We ran r2SCAN on PrMn2Ge2 (space group I4/mmm) (remark: 4f moments left out) and found that its largest atomic moment is 3.67 μB, its magnetisation is 0.00 T, its size of the spin polarisation at Fermi level is 0.00 % and its lead of parallel spins over the best other order is -81 meV per magnetic atom. As measured, PrMn2Ge2 (I4/mmm) has an ordered moment of 2.8 μB (for Mn, 2 K, neutron diffraction) and a saturation moment per atom of 1.18 μB (single crystal, 0 K, magnetization). When NbFeO₄ (space group C2/m) is calculated with r2SCAN+U, the largest atomic moment is 3.93 μB, the magnetisation is 0.00 T and the lead of parallel spins over the best other order is -86 meV per magnetic atom. When W₂O₅ (space group Cmmm) is calculated with r2SCANh (remark: the magnetic order is undecided), the largest atomic moment is 0.21 μB, the magnetisation is 0.00 T and the lead of parallel spins over the best other order is -8 meV per magnetic atom. We ran r2SCAN+U on Mn₁₂Cu₅Li₇O₃₂ (space group P1) and found that its largest atomic moment is 2.74 μB, its magnetisation is 0.67 T and its lead of parallel spins over the best other order is -20 meV per magnetic atom. When Cu₂CoAs₂O₈ (space group P1̄) is calculated with r2SCAN+U, the largest atomic moment is 2.54 μB, the magnetisation is 0.00 T and the lead of parallel spins over the best other order is -17 meV per magnetic atom. When Zr9Cr4Fe (space group P63/mmc) is calculated with r2SCAN, the largest atomic moment is 3.11 μB, the magnetisation is 0.19 T, the size of the spin polarisation at Fermi level is 19 % and the lead of parallel spins over the best other order is -268 meV per magnetic atom. When Pd₇Mn₃ (space group Cmmm) is calculated with r2SCAN+rVV10 (remark: the magnetic order is undecided), the largest atomic moment is 4.17 μB, the magnetisation is 0.38 T, the size of the spin polarisation at Fermi level is 6 % and the lead of parallel spins over the best other order is -56 meV per magnetic atom. When MnFe2Ga3 (space group P4/mmm) is calculated with r2SCAN, the largest atomic moment is 3.57 μB, the magnetisation is 0.00 T, the size of the spin polarisation at Fermi level is 0.00 % and the lead of parallel spins over the best other order is -128.6 meV per magnetic atom. When Fe₂Sr₂LiN₃ (space group C2/c) is calculated with r2SCAN, the largest atomic moment is 2.44 μB, the magnetisation is 0.00 T and the lead of parallel spins over the best other order is -423 meV per magnetic atom. We ran r2SCAN+rVV10 on Cs₆SiS₄ (space group P6₃mc) (remark: the magnetic order is undecided) and found that its largest atomic moment is 0.07 μB, its magnetisation is 0.04 T and its size of the spin polarisation at Fermi level is 40 %. When Mn₃Li₄O₈ (space group C2/m) is calculated with r2SCAN+U (remark: the magnetic order is undecided), the largest atomic moment is 2.62 μB, the magnetisation is 0.79 T and the lead of parallel spins over the best other order is 0.0 meV per magnetic atom. When Fe₂MnCl₈ (space group C2/m) is calculated with r2SCAN+U+rVV10, the largest atomic moment is 4.45 μB, the magnetisation is 0.00 T and the lead of parallel spins over the best other order is -52 meV per magnetic atom.